| Crystal | Space group | Theory | Remark | Result | experiment |
|---|---|---|---|---|---|
| Li2BaSrP2 | P-3m1 | r2SCANh | - | ΔHf -1.15 eV per atom | - |
| RhSeI | P63mc | rev-vdW-DF2 | - | ΔHf -0.28 eV per atom | - |
| rubidium chromium oxide Rb₂CrO₄ | C2/m, #12 | DFT (r2SCAN) | the crystal is unstable | O₂ release energy 5.15 eV per molecule | - |
| intermetallic Ti₄Fe₉Ga₃ | Pm3̄m, #221 | DFT-PBE | - | ρ 7.65 g/cc; energy of cohesion 4.87 eV per atom; density of states at the Fermi energy 0.94 per eV per atom | - |
| intermetallic RbCaPd₄Tl₂ | P2/m, #10 | DFT (r2SCAN) | - | ρ 7.76 g/cc; energy above the convex hull of competing phases 97 meV/atom; energy of cohesion 3.24 eV per atom; density of states at the Fermi energy 0.37 per eV per atom | - |
| strontium iron tungsten oxide Sr₂FeWO₆ | C2/m, #12 | r2SCAN+U | - | cell volume per atom 12.7 A^3/atom | Sr2FeWO6 (P21/c): volume 12.57 Å³/atom (diffraction) |
| yttrium niobium oxide YNbO₄ | I4₁/amd, #141 | DFT-PBE | - | total magnetic moment per atom 0.00 μ_B/atom | - |
| neptunium platinum germanide NpPt₂Ge₂ | P4/nmm, #129 | DFT (r2SCAN) | - | ΔHf -0.82 eV per atom | - |
| BeSiO₃ | I4̄2d, #122 | DD-r2SCANH | - | bandgap difference (lowest direct − fundamental, DD-r2SCANH) 0.00 eV | - |
| LuAgSe2 | P212121 | hybrid DFT (HSE06) | - | theoretical smallest valence-to-conduction band separation at the same k-point 2.01 eV | - |
| niobium lead carbide Nb₂Pb₂C | P3̄m1, #164 | DFT (r2SCAN) | - | shear modulus of elasticity 26 GPa; Young's modulus E 66 GPa | - |
| nickel tungsten oxide NiWO₄ | P2/c, #13 | r2SCAN+U | - | total magnetic moment per atom 0.00 μ_B/atom | - |